Calculated properties

Q: What does DFT (PBEsol) give for RhPt4Al5 (P4/mmm)?
A: The electronic density of states near the Fermi level (within about 0.2 eV) is 0.399 states/eV per atom, the c$_{11}$ is 201.1 GPa, the c$_{12}$ is 215.2 GPa, the c$_{13}$ is 196.5 GPa, the c$_{33}$ is 210.1 GPa and the c$_{44}$ is 92.02 GPa.

Q: What does AM05 give for Zn$_2$RuLa$_3$ (P4/mmm, no. 123) (biaxially strained by -2.4% in the (001) plane)?
A: The electronic density of states near the Fermi level (within about 0.2 eV) is 1.016 states/eV per atom.

Task: estimate the r2SCAN+SOC result for WO2 (Fm-3m).
Answer: electronic density of states near the Fermi level (within about 0.2 eV) 1.381 states/eV per atom

Q: What does SG4 give for Al$_3$CuNiRh (Amm2, no. 38)?
A: The electronic density of states near the Fermi level (within about 0.2 eV) is 0.363 states/eV per atom.

Task: estimate the WC result for L21 AlCo$_2$Mn (biaxially strained by +0.8% in the (001) plane).
Answer: electronic density of states near the Fermi level (within about 0.2 eV) 0.549 states/eV per atom, average Fermi velocity 1.616 10⁵ m/s, near-E$_F$ spin polarization 81.53 % and maximum local spin moment 2.585 μ_B

Q: What does SCAN give for ScInO$_2$ (R-3m, no. 166)?
A: The electronic density of states near the Fermi level (within about 0.2 eV) is 0.233 states/eV per atom and the average Fermi velocity is 3.803 10⁵ m/s.

Task: estimate the DFT (PBEsol) result for alpha-Co (P6$_3$/mmc, no. 194) ([1-100], [0001] shear strain component = +3%).
Answer: electronic density of states near the Fermi level (within about 0.2 eV) 0.851 states/eV per atom, average Fermi velocity 3.451 10⁵ m/s, near-E$_F$ spin polarization -62.07 %, maximum local spin moment 1.634 μ_B, E(ε) − E(0) 3.384 meV atom⁻¹ and shear stress component 3.398 GPa
Measurements on unstrained Co (P63/mmc) find an ordered moment of 1.71 μB (powder, for Co).

Task: estimate the BEEF-vdW result for L12 Au$_3$Pt.
Answer: electronic density of states near the Fermi level (within about 0.2 eV) 0.473 states/eV per atom, average Fermi velocity 6.766 10⁵ m/s, unscreened plasma energy averaged over polarisation directions 6.625 eV and ρ$_{0λ}$ averaged over transport directions 10.21 10⁻¹⁶ Ω m²

Q: What does r2SCAN+SOC give for GaTaHfC (P-3m1, no. 164) (biaxially strained by +1% in the (11-20) plane)?
A: The electronic density of states near the Fermi level (within about 0.2 eV) is 0.286 states/eV per atom, the E(ε) − E(0) is 3.365 meV atom⁻¹ and the mean biaxial stress (tension positive) is 3.558 GPa.

Task: estimate the hybrid DFT (HSE06) result for fluorite-type Sn$_2$Pt (biaxially strained by -1% in the (111) plane).
Answer: electronic density of states near the Fermi level (within about 0.2 eV) 0.273 states/eV per atom, average Fermi velocity 10.39 10⁵ m/s, E(ε) − E(0) 2.156 meV atom⁻¹ and mean biaxial stress (tension positive) -1.438 GPa

Task: estimate the hybrid DFT (HSE06) result for CuPdYLa (Amm2, no. 38).
Answer: electronic density of states near the Fermi level (within about 0.2 eV) 0.614 states/eV per atom and average Fermi velocity 4.401 10⁵ m/s

Q: What does hybrid DFT (HSE06) give for In2GeS (R-3m) (on the lattice of In2SiS)?
A: The electronic density of states near the Fermi level (within about 0.2 eV) is 0.332 states/eV per atom and the average Fermi velocity is 9.482 10⁵ m/s.

Q: What does WC give for HfCuSi2 (P4/nmm) (+2.4% biaxial strain in the (001) plane, other dimensions held)?
A: The electronic density of states near the Fermi level (within about 0.2 eV) is 0.415 states/eV per atom.

Task: estimate the hybrid DFT (HSE06) result for PtGe (P2$_1$3, no. 198) (remark: doubtful).
Answer: electronic density of states near the Fermi level (within about 0.2 eV) 0.278 states/eV per atom

Q: What does DFT (PBEsol) give for ordered Ba$_{0.5}$Sr$_{0.5}$PdGa (P-3m1, no. 164)?
A: The electronic density of states near the Fermi level (within about 0.2 eV) is 0.616 states/eV per atom, the G$_{VRH}$ is 12.17 GPa, the VRH Young's modulus is 34.01 GPa, the c$_{11}$ is 91.72 GPa, the c$_{12}$ is 72.77 GPa and the c$_{13}$ is 38.15 GPa.

Task: estimate the optB88-vdW result for Cr3Si-type HgZr$_3$.
Answer: electronic density of states near the Fermi level (within about 0.2 eV) 0.778 states/eV per atom